DFT results

With r2SCAN+rVV10, we obtain for CuCl in Fm-3m an atomic volume of 16 A^3/atom. As measured, CuCl (P63mc) has a volume of 21.25 Å³/atom (diffraction).
Calculations on KBaRhAs2 in Cmcm, no. 63 (temperature: 300) with Boltzmann equation in PET-OMAD, on a structure that the potential relaxed and DFT didn't yield an average phonon thermal conductivity at 300 K from Boltzmann transport with an ML potential of 1.34 W/m·K, a BTE-calculated κ_latt in the direction of easiest heat flow at 300 K (ML interatomic potential) of 1.89 W/m·K, a lattice thermal conductivity along the least conductive direction at 300 K (BTE, machine-learned potential) of 0.97 W/m·K, a κL,max/κL,min at 300 K (MLIP, BTE) of 1.94, an average isotopically pure lattice thermal conductivity at 300 K (BTE, machine-learning potential) of 1.34 W/m·K and a mean frequency-normalised phonon linewidth at 300 K from MLIP-based Boltzmann transport of 3.9 %.
With HSE06, we obtain for VMoO5(OH) in P1, no. 1 a calculated Eg (direct) of 3.56 eV.
With r2SCAN, we obtain for Bi2InS4 in R-3m, no. 166 a magnetic moment per atom of 0.0 μ_B/atom.
Calculations on 2H-lead iodide in P-3m1, no. 164 with rev-vdW-DF2 yield an atomic volume of 42 A^3/atom. In experiments on it, the volume is 41.79 Å³/atom (diffraction).
With r2SCAN, we obtain for Hf2V3Os in P6_3/mmc, no. 194 a magnetic moment per atom of 0.0 μ_B/atom.
Calculations on Mg2Au in Pnma, no. 62 with r2SCAN yield a photon-energy span of the hyperbolic band of 0.00 eV, a C* (CIE L*C*h) of 4, a CIE 1976 lightness (L*) of 91, a redness (a*) of -1, a CIELAB yellow-blue coordinate b* of 4 and a smallest principal value of ħω_p of 6.55 eV.
Calculations on inverse perovskite Sc3InN with phonons alone in r2SCAN, at 300 K yield an electron MFP at 300 K from r²SCAN of 9.8 nm.
Calculations on CaTiO3 (calcium titanate) in R3c, no. 161 with r2SCAN yield an atomic volume of 11 A^3/atom. In the lab, CaTiO3 (Pnma) shows a volume of 11.17 Å³/atom (diffraction).
With r2SCAN+rVV10, we obtain for CdZrO3 in Pnma a magnetic moment per atom of 0.0 μ_B/atom.
With r2SCAN, we obtain for Ba2NdAlO5 in P2_1, no. 4 a dh of 4.1 pC/N, a minimum principal strain per unit electric field along the polar axis of -6.5 pC/N, a maximum shear-mode piezoelectric charge coefficient of 21.1 pC/N and a maximum thickness-shear electromechanical coupling coefficient k² of 7.4 %.
With phonons alone in r2SCAN, at 300 K, we obtain for Sc2TcZn in P4/mmm, no. 123 an electron MFP at 300 K from r²SCAN of 3.3 nm.
With r2SCAN, we obtain for Ca3SbH(BH4)2 in P2_1, no. 4 (NSP calculation) a calculated density of 2.33 g cm⁻³ and an atomisation energy per atom of 3.37 eV atom⁻¹.
With r2SCAN, we obtain for MgRu2Si in Fm-3m, no. 225 an atomic volume of 13 A^3/atom.
Calculations on Ga3AsTe2Br2 in P3m1, no. 156 with r2SCAN+rVV10 yield an electron band mass of 0.18 m0.
With r2SCAN, we obtain for Ni2TaAl in Fm-3m a calculated density of 10.34 g cm⁻³, an energy relative to competing phases of 13 meV atom⁻¹, an atomisation energy per atom of 5.69 eV atom⁻¹ and a total DOS at the Fermi energy of 0.51 per eV per atom.